Calculated properties

Heusler VCo₂Ga
functional: MVS
net spin moment: 0.51 μB per atom
expt.: saturation moment per atom = 0.49 μB

Cs₂BaMnBr₆ (P3̄m1)
functional: B1WC
net spin moment: 0.50 μB per atom

VSe2 (P42/mnm)
functional: LDA
net spin moment: 0.00 μB per atom

Au2AgCoIn2 (P-4m2)
functional: r²SCAN
remark: not the ground state
net spin moment: 0.34 μB per atom

Ti₃Mg₂ (R3̄m)
functional: WC
net spin moment: 0.41 μB per atom

CaFeOS (P2₁), (100) in-plane biaxial strain of +2.4%, no out-of-plane cell relaxation
functional: r²SCAN
net spin moment: 0.00 μB per atom

Sr2Mn2OTe2F2 (I4/mmm), -1.5% uniaxial strain along [110]
functional: r²SCAN
net spin moment: 0.00 μB per atom

L12 PtNi₃
functional: rev-vdW-DF2
net spin moment: 0.59 μB per atom
expt.: saturation moment per atom = 0.38 μB (Cu3Au type (L1_2), ordered, annealed, ordered; extrapolated to 0 K)

manganese telluride (MnTe) (Cmc2₁), +0.8% strain applied along the [100] axis
functional: PBEsol+SOC
net spin moment: 0.00 μB per atom

WMoCo2 (Cmmm), on the lattice of TaMoCo2
functional: r²SCAN
net spin moment: 0.00 μB per atom

CdCo₃Ge₂ (P6/mmm)
functional: GGA-PBEsol
net spin moment: 0.15 μB per atom

TaMnTe4 (P2/m)
functional: LDA
net spin moment: 0.57 μB per atom

Fe₆Co₃SiGe₂ (C2/m)
functional: HSE
net spin moment: 1.98 μB per atom

L12 Ni3Co (Pm-3m), +0.8% biaxial strain in the (001) plane
functional: r2SCAN+rVV10
remark: doubtful: the cells may be in different spin or electronic states, so their differences needn't come from the stated change
net spin moment: 1.05 μB per atom
expt.: unstrained Co0.25Ni0.75 (alloy, Fm-3m): saturation moment per atom = 0.89 μB

MnCu₂Ga (Fm3̄m)
functional: LDA
net spin moment: 0.83 μB per atom

Mn₂CoGe (F4̄3m), uniaxial [001] strain of +1.5%, laterally clamped
functional: GGA-PBEsol
remark: doubtful
net spin moment: 0.75 μB per atom
expt.: unstrained Mn2CoGe (F-43m): saturation moment per atom = 0.7475 μB (polycrystal, 5 K, SQUID)

ZnNi₂V₂O₈ (Cmce)
functional: PBEsol+U
net spin moment: 0.31 μB per atom

CoSnF6 (R-3)
functional: r²SCAN
net spin moment: 0.38 μB per atom

CaMgVI6 (P312), +2% biaxial strain in the (0001) plane, other dimensions held
functional: r2SCANh
net spin moment: 0.33 μB per atom

L12 MnNi₃ (Pm3̄m), uniaxial [001] strain of +2%, laterally clamped
functional: r2SCAN+rVV10
net spin moment: 1.39 μB per atom
expt.: unstrained MnNi3 (Cu3Au type (L1_2), Pm-3m): saturation moment per atom = 1.02 μB

Mo₂TiTe₆ (R3̄), at the lattice parameters of Hf₂TiTe₆
functional: LDA
net spin moment: 0.00 μB per atom

Fe₂Ni₂Ga (R3̄m)
functional: GGA-PBEsol
net spin moment: 1.13 μB per atom

LiRuF₆ (R3̄)
functional: AM05
net spin moment: 0.38 μB per atom

BaMn₂NAs (I4mm)
functional: GGA-PBEsol
net spin moment: 0.53 μB per atom